First-principles data

MgZr₈(1 1 0) slab (I4/mmm)
functional: r²SCAN
specific surface energy: 1.44 J/m2

KO₃ (I4/mcm)
functional: r²SCAN
average volume per atom: 16.4 Å^3/atom
lab value: volume = 16.64 Å³/atom (253 K, diffraction)

Ac2Be2O5 (C2/c), (111) surface
functional: r²SCAN
specific surface energy: 1.04 J/m2

Y₂GeBr₂ (R-3m)
functional: r2SCAN with spin-orbit coupling
E_inv (r2SCAN, negative for inverted bands): 0.81 eV

Sr4RhPd (C2/c)
functional: r²SCAN
net spin moment: 0.00 μB per atom

Li₂ZnSnSe₄ (I-4), temperature: 300, mass of: Li, mass: 63.5
functional: Boltzmann equation in r2SCAN+rVV10, with Li's mass set to 63.5
orientation-averaged phonon thermal conductivity at 300 K from the Boltzmann transport equation using r²SCAN and a modified mass for one element: 4.22 W/m-K
maximum directional κ_L at 300 K from the r2SCAN phonon Boltzmann transport equation with one element's mass modified: 5.01 W/m-K
κ_lat along the lowest-conductivity axis (T = 300 K, BTE, r²SCAN, mass of one atomic species changed): 3.83 W/m-K
r2SCAN-BTE phonon thermal conductivity anisotropy factor (highest/lowest direction) at 300 K after changing the atomic mass of one element: 1.31
κ_lat (avg., isotopically pure, 300 K, r2SCAN-BTE, mass of one element modified): 4.32 W/m-K
average phonon linewidth-to-frequency ratio at 300 K from the r2SCAN Boltzmann transport equation with the mass of one element modified: 1.54 %

Zr₃C₂N (P-3m1)
functional: r²SCAN
net spin moment: 0.00 μB per atom

BaFe₂O₄ (P6₃)
functional: r²SCAN
net spin moment: 0.00 μB per atom

Ti₂CrB₂ (P4/mbm)
functional: r²SCAN
average volume per atom: 10.8 Å^3/atom

InAlO₃ (P6₃/mmc)
functional: PBEsol, with HSE06's band energies
product of the electron mobility and the 3/2 power of the relative DOS effective mass: 50 cm²/(V s)
hole mobility weighted by the density-of-states effective mass to the power 3/2: 140 cm²/(V s)
μ_h ⊥ c (tetragonal, trigonal or hexagonal): 7 cm²/(V s)
electron mobility along the c axis of a tetragonal, trigonal or hexagonal crystal: 280 cm²/(V s)
ambipolar mobility: 18.8 cm²/(V s)

InPS₄ (I-4)
functional: HSE06, on the structure from HSEsol, of the electrons alone, at long wavelengths
n_HSE06: 2.230
Δn (HSE06): 0.043
lab value: refractive index = 2.475 (at 546 nm, along c)

LiRuIn₂ (Fm-3m)
functional: r2SCAN, from the optical spectrum
Drude plasma frequency: 6.13 eV

RbGd₂CuS₄ (Cmcm), temperature: 300
functional: Boltzmann equation in PET-OMat, on a structure that the potential relaxed and DFT didn't
remark: without scattering by spins
mean lattice thermal conductivity κ_L at 300 K (BTE, machine learning potential): 2.49 W/m-K
highest principal lattice thermal conductivity at 300 K from the Peierls–Boltzmann equation with a machine-learned force field: 3.58 W/m-K
MLIP-BTE phonon thermal conductivity at 300 K, minimised over all directions: 1.94 W/m-K
ratio of κ_L along the most conductive direction to that along the least conductive at 300 K (Boltzmann transport, ML interatomic potential): 1.84
κ_L,avg (300 K, isotopically pure, BTE, MLIP): 2.52 W/m-K
lattice thermal conductivity along the a axis at 300 K from the Boltzmann transport equation with a machine learning interatomic potential: 3.58 W/m-K

Cs₂LiTbCl₆ (Fm-3m)
functional: r²SCAN
average volume per atom: 29.0 Å^3/atom

zinc blende GaSb (F-43m), gap: own, wavelength: 365, period: 100, width: 30, height: 150
functional: Meep, on r2SCAN+rVV10
wire-grid ER (365 nm): 48.9 dB
WGP transmittance T at λ = 365 nm: 57 %

KLiZnO₂ (C2/m)
functional: strained cells' stresses (r2SCAN)
input longitudinal modulus for the AMSET calculation: 116 GPa